Computed values

Mo1 N2 O2 Ti1 (C2/m), +1% biaxial strain parallel to (010) | DFT-PBE | calculated electronic band gap: 1.44 eV
Co1 Ge1 Ru1 Si1 (P2_1) | DFT (LDA) (remark: doubtful: the average over energy may be far from the value at the Fermi level itself, and can even change the other way) | spin polarisation in the vicinity of the Fermi level: -11.17 %
Al2 Mg1 O6 Si1 (P-3m1) | PBE+D3(BJ) | a: 2.902 Å | c: 13.93 Å | ρ_calc: 3.308 g/cm3 | mean nearest-neighbour distance: 1.803 Å | d_min(Al–first shell): 1.694 Å | longest Al–neighbour distance in the first coordination sphere: 1.791 Å
AgCuAl2 (P2/m) | DFT-PBE | bulk modulus: 98 GPa
ordered Hf0.5Zr0.25Ti0.25O2 (C222), +1.5% biaxial strain parallel to (001) | rev-vdW-DF2 (remark: doubtful) | mh* (harmonic average over directions): 2.034 m_0
tetragonal perovskite BaTiO3, under 2 GPa pressure | PET-OMAD-S (machine-learned potential) (remark: without LO-TO splitting) | highest optical phonon frequency at Γ: 506 cm⁻¹ [observed: BaTiO3 (P4mm) at ambient pressure: highest zone-centre phonon = 515 cm⁻¹ (single crystal, Raman)]
O4 Si1 Ti1 (C222_1) | r2SCAN+rVV10 (remark: doubtful) | mh* (harmonic average over directions): 1.758 m_0
stannite-type Cu2FeSnSe4, +0.5% biaxial strain parallel to (001) | DFT (LDA) | magnetic moment: 0.00 μ_B/atom
hexagonal diamond Si | DFT-PBEsol (remark: without LO-TO splitting) | highest optical phonon frequency at Γ: 504 cm⁻¹ [observed: highest zone-centre phonon = 516 cm⁻¹ (4-layer polytype, powder, Raman at room temperature)]
Cs6 S6 Sn1 Zn1 (Cm), +1.2% biaxial strain parallel to (100) | DFT-PBEsol (remark: doubtful) | mh* (harmonic average over directions): 6.668 m_0
V2AgO4 (I41/amd), spins alternating (001) planes | DFT-PBE | magnetic moment: 0.00 μ_B/atom
NaSnP (P63mc) | PET-OMAD-S (machine-learned potential) | elastic constant C44: 12.38 GPa | polycrystalline Poisson's ratio ν (Hill average): 0.254 | polycrystalline longitudinal elastic wave velocity vl: 3.771 km s⁻¹ | transverse elastic wave velocity in the polycrystal: 2.165 km s⁻¹ | elastic Debye temperature θD: 244.9 K
S5 Ta2 (Pmm2) | MACE-MPA-0 (machine-learned potential) | lowest optical phonon frequency at Γ (imaginary shown as negative): -79.84 cm⁻¹
In4Ga3P7 (R3m) | PBE+D3(BJ) | calculated lowest direct bandgap: 0.491 eV
In1 Mg4 Nb1 O8 (I-4) | DFT-PBE | formation energy from the elements: -2.41 eV atom⁻¹
ordered CuIn0.5Al0.5O2 (P-3m1), cell parameters taken from Cu2InGaO4 | MACE-MPA-0 (machine-learned potential) | bulk modulus: 115 GPa
C15 TaCo2 (Fd-3m), cell parameters taken from ZrCo2 | revTPSS | magnetic moment: 0.27 μ_B/atom
La4Rh3 (I-43d), +1% biaxial strain in the (110) plane | DFT-PBE | N(E) within ~0.4 eV of EF: 0.586 states/eV per atom | energy difference ΔE with respect to the unstrained lattice: 1.125 meV per atom | average in-plane stress (tensile positive): 0.742 GPa
AgCrSSe (R3m), on the lattice of NaCrSSe | DFT-PBE | calculated electronic band gap: 0.21 eV
Pt1 Te2 (Pa-3) | DFT-PBEsol (remark: doubtful) | polycrystalline longitudinal elastic wave velocity vl: 3.962 km s⁻¹ | transverse elastic wave velocity in the polycrystal: 1.941 km s⁻¹ | elastic Debye temperature θD: 223.8 K
Ge5 Sn1 (P3m1), under 1.5 GPa pressure | DFT-PBE | a: 4.148 Å | c: 10.18 Å | ρ_calc: 5.274 g/cm3 | mean nearest-neighbour distance: 2.504 Å | d_min(Ge–first shell): 2.471 Å | longest Ge–neighbour distance in the first coordination sphere: 2.659 Å
wurtzite CuI, +2% strain applied along the [0001] axis | PBEsol0 | calculated lowest direct bandgap: 2.433 eV [observed: unstrained CuI (F-43m): band gap = 2.95 eV (298 K)]
rock-salt ZnO | DFT-PBE | VRH shear modulus G: 61.80 GPa | polycrystalline Young's modulus (Hill): 164.9 GPa | polycrystalline Poisson's ratio ν (Hill average): 0.334 | polycrystalline longitudinal elastic wave velocity vl: 6.121 km s⁻¹ | transverse elastic wave velocity in the polycrystal: 3.055 km s⁻¹ | elastic Debye temperature θD: 470.5 K [observed: ZnO (P63mc): Young's modulus = 123 GPa (298 K, isotropic average from single-crystal elastic constants), Poisson's ratio = 0.358 (single crystal), transverse speed of sound = 2.84 km/s (Voigt-Reuss-Hill average of measured elastic constants), Debye temperature = 419 K (298 K, from elastic constants, sound velocities); ZnO (wurtzite, P63mc): shear modulus = 46.3 GPa (single crystal, 298 K, Hill average from single-crystal constants, ultrasonic pulse); ZnO (zincite, P63mc): longitudinal speed of sound = 6.4 km/s]
Cs2 I6 Ti1 W1 (P-3m1) | PET-MAD-S 1.6 (machine-learned potential) | bulk modulus: 18 GPa
wurtzite InN (P63mc) | PBE+D3 (remark: without LO-TO splitting) | highest optical phonon frequency at Γ: 552 cm⁻¹ [observed: InN (F-43m): highest zone-centre phonon = 457 cm⁻¹ (film, Raman scattering)]
Mo1 Re1 S4 (P-3m1), under 1 GPa pressure | PBE+D3(BJ) | a: 3.130 Å | c: 23.66 Å | ρ_calc: 6.793 g/cm3 | mean nearest-neighbour distance: 2.393 Å | d_min(S–first shell): 2.382 Å | longest S–neighbour distance in the first coordination sphere: 2.413 Å
WN (I4/mmm) | SevenNet-l3i5 (machine-learned potential) (remark: doubtful: it includes the strain energy of another functional's geometry) | formation energy from the elements: -0.03 eV atom⁻¹ [observed: WN (δ, WC-type, P-6m2): formation enthalpy = -24.5 kJ/mol (298 K)]
InGa4Sb5 (R3m) | PET-OMat-S (machine-learned potential) | atomic volume: 31.3 Å^3/atom
C4 Si3 Ta1 (P3m1) | PET-OMat-S (machine-learned potential) | elastic constant C44: 75.23 GPa | polycrystalline Poisson's ratio ν (Hill average): 0.258 | polycrystalline longitudinal elastic wave velocity vl: 7.852 km s⁻¹ | transverse elastic wave velocity in the polycrystal: 4.481 km s⁻¹ | elastic Debye temperature θD: 657.9 K
ordered Sn0.25Ge0.75 (P6_3mc) | MACE-MPA-0 (machine-learned potential) (remark: without LO-TO splitting) | highest optical phonon frequency at Γ: 239 cm⁻¹
In2 N7 Sc4 Y1 (R3m), -1% biaxial strain parallel to (11-20) | PET-OMAD-S (machine-learned potential) | energy difference ΔE with respect to the unstrained lattice: 3.088 meV per atom | average in-plane stress (tensile positive): -4.150 GPa
In1 N3 Sc2 (P4/mmm), +4.5% strain along the [001] axis, no transverse cell relaxation | HSEsol (remark: doubtful: the step to a band edge, which was taken from another method's bands, may not hold here) | calculated lowest direct bandgap: 1.339 eV